First-principles data

[r2SCAN] NbTa2Mo (Fm-3m, #225): density = 13.25 g/cm³, mean distance to the nearest neighbour = 2.820 Å, lattice constant a = 6.512 Å, mean distance from the Ta site to its 8 nearest neighbours = 2.820 Å
[r2SCAN] PbGe (Imm2, #44): density = 7.317 g/cm³, mean distance to the nearest neighbour = 2.608 Å, lattice constant a = 4.486 Å, lattice constant b = 13.36 Å, lattice constant c = 6.359 Å, mean distance from the Pb site to its 4 nearest neighbours = 2.837 Å
[r2SCAN] Au2InGaO4 (Pnnm, #58): density = 10.01 g/cm³, mean distance to the nearest neighbour = 2.036 Å, lattice constant a = 5.490 Å, lattice constant b = 12.32 Å, lattice constant c = 3.151 Å, mean distance from the Au site to its 2 nearest neighbours = 2.068 Å
[r2SCAN] Rb2MgI2Cl2 (I4/mmm, #139): density = 3.098 g/cm³, mean distance to the nearest neighbour = 2.793 Å, lattice constant a = 5.945 Å, lattice constant c = 15.77 Å, mean distance from I to its nearest neighbour = 2.973 Å, mean distance from Cl to its nearest neighbour = 2.415 Å
[PBEsol] AgGa2Ge5 (Fmmm, #69): density = 6.996 g/cm³, mean distance to the nearest neighbour = 2.869 Å, lattice constant a = 8.040 Å, lattice constant c = 8.804 Å, mean distance from the Ge site to its 12 nearest neighbours = 2.952 Å
[r2SCAN] rock-salt germanium carbide (Fm-3m, #225): density = 6.848 g/cm³, mean distance to the nearest neighbour = 2.173 Å, lattice constant a = 4.346 Å, shortest distance from Ge to another atom = 2.173 Å
[HSE06] CsKTe (P4/nmm, #129): density = 3.450 g/cm³, mean distance to the nearest neighbour = 3.604 Å, lattice constant a = 5.590 Å, lattice constant c = 9.230 Å, mean distance from the Te site to its 9 nearest neighbours = 3.815 Å
[r²SCAN+D3(BJ)] tin monotelluride (SnTe) (Cmcm, #63): density = 5.381 g/cm³, mean distance to the nearest neighbour = 2.781 Å, lattice constant a = 4.203 Å, lattice constant b = 15.03 Å, lattice constant c = 4.814 Å, mean distance from the Sn site to its 4 nearest neighbours = 2.827 Å; vs measured: SnTe (cubic, Fm-3m): density = 6.445 g/cm³ (298 K)
[r2SCAN] SrInGaSe4 (I222, #23): density = 4.917 g/cm³, mean distance to the nearest neighbour = 2.574 Å, lattice constant a = 6.502 Å, lattice constant b = 7.791 Å, lattice constant c = 7.841 Å, mean distance from In to its 4 nearest neighbours = 2.599 Å
[r2SCAN] In2GaAl3As6 (P-4m2, #115): density = 4.670 g/cm³, mean distance to the nearest neighbour = 2.494 Å, lattice constant a = 4.109 Å, lattice constant c = 17.48 Å, mean distance from the As site to its 4 nearest neighbours = 2.520 Å
[r2SCAN] alpha-TiAu: density = 12.06 g/cm³, mean distance to the nearest neighbour = 2.722 Å, lattice constant a = 3.326 Å, lattice constant c = 6.095 Å, mean distance from the Ti site to its 12 nearest neighbours = 2.928 Å; vs measured: a = 3.335, c = 6.028 Å
[PBEsol] NaInSi (P4/nmm, #129): density = 3.795 g/cm³, mean distance to the nearest neighbour = 2.870 Å, lattice constant a = 4.424 Å, lattice constant c = 7.418 Å, mean distance from the In site to its 4 nearest neighbours = 2.783 Å